Simulation summary

LiBeInBr4 (P21/m) / r²SCAN+rVV10 / E_above_hull: 34 meV atom⁻¹ / cohesive energy Ec: 3.18 eV per atom / density: 4.02 g/cm^3
ZrSe2I2 (C2/m) / HSE06 / calculated bandgap energy: 1.91 eV
Zr2Co (Pnma) / r2SCAN / volume: 18.6 Å³/atom; vs observed: Zr2Co (I4/mcm): volume 18.62 Å³/atom (diffraction)
Ca2Rh2Al3 (C2/m) / r2SCAN / R at λ = 450 nm: 47 % / R at λ = 550 nm: 47 % / R at λ = 633 nm: 50 % / R at λ = 650 nm: 52 %
Tl2Sc2UTe6 (C2/m) / r²SCAN+rVV10 / average Bader volume per Tl atom: 32.2 Å³ / average Bader volume per Sc atom: 12.0 Å³ / average Bader volume per U atom: 22.6 Å³ / average Bader volume per Te atom: 43.8 Å³
CuCoCrO4 (P4122) / HSE06 / calculated minimum direct band gap: 1.27 eV
Ru(HF2)F3 (C2/c) / r²SCAN+rVV10 / magnetic moment per atom: 0.00 μB per atom
KGeTe3 (P-1) / r²SCAN+rVV10 / volume: 35.5 Å³/atom
SrFeZnGa2 (P4/mmm) / r2SCAN / maximum spin moment within an atomic sphere: 2.00 μB
La2MgAu3Ge4 (P-4m2) / r2SCAN / interband contribution to ε2 at 0.5 eV: 62 / interband contribution to ε2 at 0.75 eV: 33 / interband contribution to ε2 at 1 eV: 19 / interband contribution to ε2 at 1.25 eV: 22 / interband contribution to ε2 at 1.5 eV: 21 / interband contribution to ε2 at 2 eV: 21
RbAs4O6At (P6/mmm) / r²SCAN+rVV10 / E_above_hull: 0.0 meV atom⁻¹ / density: 5.07 g/cm^3 / formation energy per atom including spin-orbit coupling: -1.370 eV per atom
Sc4Au5Zn (P4/mmm) / r2SCAN / interband contribution to ε2 at 0.5 eV: 104 / interband contribution to ε2 at 0.75 eV: 35 / interband contribution to ε2 at 1 eV: 18 / interband contribution to ε2 at 1.25 eV: 14 / interband contribution to ε2 at 1.5 eV: 12 / interband contribution to ε2 at 2 eV: 11
K2BaCdBi2 (Pmc21) / r²SCAN+rVV10 / calculated minimum direct band gap: 0.09 eV / calculated E_gap with SO coupling: 0.00 eV
Cs2RbV3F12 (P-1) / r²SCAN+U / E_above_hull: 0.0 meV atom⁻¹ / density: 3.94 g/cm^3
ScNi2B4 (Immm) / r2SCAN / C44: 148 GPa / C55: 128 GPa / C66: 126 GPa
Fr2VBr6 (I4/mmm) / r²SCAN+U+rVV10 / spontaneous magnetization: 0.038 T
PtIn2Bi2Se2 (C2/m) / r²SCAN+rVV10 (remark: metallic, and in good metals electrons carry most of the heat) / B/G: 2.58 / longitudinal speed of sound: 3.08 km/s / transverse speed of sound: 1.56 km/s / vm: 1.75 km/s / ΘD: 174 K / theoretical minimum κL: 0.39 W/m·K
GdOsB2 (Pnma) / r2SCAN / E_form: -0.55 eV per atom
Mg4NiAg2 (R-3m) / r2SCAN / NN Mg–Ag separation: 2.68 Å / NN Mg–Ni separation: 2.76 Å
Ca2NbWO6 (P21/c) / r²SCAN+U / bulk modulus K: 176 GPa
EuIn (P4/mmm) / r2SCAN / d ln μ/d ln V of the magnetic moment μ: 0.02 / incompressibility K: 37.0 GPa
NiPd9In2 (P4/mmm) / r2SCAN / C11: 201 GPa / C12: 148 GPa / C13: 155 GPa / C33: 194 GPa / C44: 77.5 GPa / C66: 68.4 GPa
CaNbF7 (P21/m) / r2SCAN / bulk modulus K: 64 GPa
Ca5CoO6 (C2/m) / r²SCAN+U / average partial charge on calcium by Bader partitioning: 1.52 e / average partial charge on cobalt by Bader partitioning: 1.30 e / average partial charge on oxygen by Bader partitioning: -1.48 e
Y4Mg3Ni (P4/mmm) / r2SCAN (remark: metallic, and in good metals electrons carry most of the heat) / B/G: 2.25 / longitudinal speed of sound: 4.45 km/s / transverse speed of sound: 2.35 km/s / vm: 2.63 km/s / ΘD: 266 K / theoretical minimum κL: 0.59 W/m·K
Y6GeP2S3 (C2/m) / r2SCAN / ρλ along the worst axis: 24.4 ×10⁻¹⁶ Ω m²
C14H12N4O3S (P21) / r²SCAN+rVV10 / E_form: -0.06 eV per atom
Zn2FeSbO6 (R3) / r²SCAN+U / energy separation to the next valence band of the same spin: 0.02 eV
Sr2CuTaO6 (Fm-3m) / r2SCAN / average partial charge on strontium by Bader partitioning: 1.64 e / average partial charge on copper by Bader partitioning: 1.52 e / average partial charge on tantalum by Bader partitioning: 2.93 e / average partial charge on oxygen by Bader partitioning: -1.29 e
RhPd3Ge2 (Pmc21) / r2SCAN / volume: 14.7 Å³/atom
Li5Cr3(PO4)4 (P1) / r²SCAN+U / magnetic moment per atom: 0.11 μB per atom
GeTe2 (Ibam) / r²SCAN+rVV10 / real relative permittivity (n² − k²) at 633 nm: 10 / imaginary relative permittivity (2nk) at 633 nm: 7.3